Calculated properties

Compound; Space group; Case; lab value; Functional; Average volume per atom [A^3/atom]
InAl2BN4; Cm; -; -; MACE-MPA-0 (machine-learned potential); 10.6
ZrTaW2Si8 (zirconium tantalum tungsten silicide); #21; uniaxial strain ε = -2% along [100]; -; PBEsol; 14.1
Mo3ReS4Se4; Pm; +2.4% biaxial strain in the (001) plane; -; r2SCAN+D3(BJ); 19.8
O8 Si1 V3; #23; -; -; PBE+U; 9.4
ordered Ge0.2Sn0.8; #166; uniaxial strain ε = +1.2% along [010]; -; SevenNet-l3i5 (machine-learned potential); 33.4
Ag2GaAlO4 (silver gallium aluminum oxide); #187; biaxially strained by +0.8% in the (10-10) plane; -; PET-OMat-S (machine-learned potential); 12.1
PbFCl-type BaHCl; -; -; volume 23.29 Å³/atom (diffraction); RPBE; 25.0
ordered Ga0.5Al0.5P; #156; at 20 gigapascals; -; PBE+D3; 17.4
ordered Sn0.5Ge0.5; #119; uniaxial strain ε = +2% along [110]; -; PBEsol; 22.8
Ge3 Ni4 Pt4 Si5; #6; uniaxial strain ε = +2.4% along [010]; -; PBEsol; 13.9
cubic SrTiO3; -; uniaxial strain ε = +2.4% along [111]; unstrained SrTiO3 (Pm-3m): volume 11.91 Å³/atom (diffraction); rigid-ion Morse (force field); 12.2
Sn4S5Se3; R3m; -0.75% uniaxial strain along [1-100]; -; PET-OMAD-S (machine-learned potential); 24.0
beta-P4S5; -; uniaxial strain ε = -0.75% along [001]; unstrained P4S5 (P21/m): volume 23.20 Å³/atom (diffraction); rev-vdW-DF2; 22.4
Al1 As1 Ga2 P2; #119; -; -; PBE; 22.0
HfRhGe (hafnium rhodium germanide); #189; -; -; PBEsol; 16.0
Fe-Co-Ni compound Fe5CoNi4; #10; biaxially strained by -0.5% in the (001) plane; -; MEAM (force field); 11.4